Calculated properties

ordered Sn0.2Si0.8C (I-4, tetragonal) was studied in HSE, where its theoretical largest energy gap near the Fermi level equals 2.489 eV and its theoretical ε(lowest unoccupied) − ε(highest occupied) equals 2.489 eV. A (010) slab of ordered Mg0.25Zn0.75O (Cm, monoclinic) (4.9 Å film) was studied in GGA-PBE, where its electron affinity (EA) equals 3.98 eV. Within r²SCAN, the Si_Ge defect (3-fold site) in Cr3Ge2 (P-6m2, hexagonal) (1 in 12) is found to have a unit-cell edge length a of 4.038 Å, a unit-cell parameter c of 4.819 Å, an average distance from the dopant site to its 3 nearest neighbors of 2.292 Å and a change in average atomic volume of -0.494 %. The Vac_Se (q = 0) defect in silicon(IV) selenide (Ibam, orthorhombic) (48-atom cell, Si-rich) was studied in SevenNet-l3i5+D3(BJ) (machine-learned potential), where its E_form equals 1.66 eV. The B_As (q = 0) defect (site 5 of 6) in GaB2As3 (P3m1, trigonal) (36-atom cell) was studied in DFT-LDA, where its DOS within ~0.4 eV of E_F equals 0.123 states/eV per atom. The Bi_Mg defect in normal spinel magnesium gallium oxide (1 in 4) was studied in MACE-MPA-0+D3(BJ) (machine-learned potential), where its energy of substitution equals 5.21 eV. Within GGA-PBEsol, the (11-20) surface of CSi3 (R3m) (6.7 Å film) is found to have an average nearest-neighbor distance of 1.986 Å, a slab thickness between the outermost nuclei of 6.454 Å and a shortest interatomic contact of 1.830 Å. TiTaSi2 (Immm) was studied in GGA-PBE, where its formation energy from the elements equals -0.40 eV per atom. gallium bismide (P4/nmm, tetragonal) was studied in LDA (VWN), where its DOS within ~0.2 eV of E_F equals 0.329 states/eV per atom and its ⟨v_F⟩ equals 6.367 10⁵ m/s. Within r²SCAN, Pb substituting for Ga in InGaAlBSb4 (Cm) (1 in 4) is found to have an energy of substitution of 1.01 eV. A (0001) slab of ordered Si0.5Ge0.5 (P6_3/mmc, hexagonal) (19.3 Å film, hydrogen-capped) was studied in GGA-PBEsol, where its theoretical band gap E_g equals 0.72 eV. In experiments on Si0.5Ge0.5 (alloy, amorphous), the optical gap is 1.45 eV (film, hydrogenated a-Si,Ge:H, about 50 at.% Ge, glow discharge, Tauc plot). The Br_Te defect in PtTiSe2Te2 (P-3m1, trigonal) (12.5% Br) was studied in DFT-LDA, where its DOS within ~0.4 eV of E_F equals 0.646 states/eV per atom, its spin polarization P close to the Fermi level equals 9.28 %, its total spin moment per cell equals 0.604 μ_B and its highest spin magnetic moment among all atomic sites equals 0.165 μ_B. Within HSEsol, a (010) slab of SnGe2Se3 (Cm, monoclinic) (6.0 Å film) is found to have a VBM depth below vacuum of 4.92 eV. A thin (111)-oriented layer of platinum (about 9 Å thick) was studied in GGA-PBEsol, where its DOS within ~0.2 eV of E_F equals 1.923 states/eV per atom. A thin (100)-oriented layer of WTa (about 8 Å thick) was studied in AM05, where its theoretical band gap E_g equals 0.00 eV. Within DFT-LDA, the (10-10) surface of Ge3C (P63mc) (15.6 Å film) is found to have a DOS within ~0.2 eV of E_F of 0.188 states/eV per atom. BaSrZrTiO6 (F-43m) was studied in r²SCAN (remark: doubtful: it includes the strain energy of another functional's geometry), where its formation energy from the elements equals -3.48 eV per atom. Within DFT-LDA, Li2TaNbO6 (R3) is found to have a theoretical band gap E_g of 3.48 eV. Within HSE, Mn3Ca2O8 (C2/m, monoclinic) is found to have a theoretical largest energy gap near the Fermi level of 3.422 eV, a theoretical ε(lowest unoccupied) − ε(highest occupied) of 3.422 eV and a highest spin magnetic moment among all atomic sites of 2.979 μ_B. Measurements on Mn3Ca2O8 (C2/m) find an ordered moment of 2.5 μB (for Mn, 4 K, neutron powder diffraction). A sheet of Sb2Se3 (Pnma) (2 layers) was studied in DFT-LDA, where its VBM depth below vacuum equals 5.21 eV. As measured, Sb2Se3 (orthorhombic, Pbnm setting, Pnma) has an ionisation energy of 5.13 eV ((100) face, XPS valence band edge and secondary electron cut-off). The (010) surface of Zn2SSe (Pmc21) (13.7 Å film) was studied in DFT-LDA, where its VBM depth below vacuum equals 5.97 eV. Within r²SCAN, a (11-20) slab of Ge2Si3C3Sn2 (R3m, rhombohedral) (3.6 Å film) is found to have a VBM depth below vacuum of 4.99 eV. A (100) slab of CuNaSe (P4/nmm, tetragonal) (4.0 Å film) was studied in r²SCAN, where its VBM depth below vacuum equals 2.72 eV. FeAs4 (C2/c, monoclinic) was studied in GGA-PBEsol, where its atomic volume equals 17.9 Å3/atom.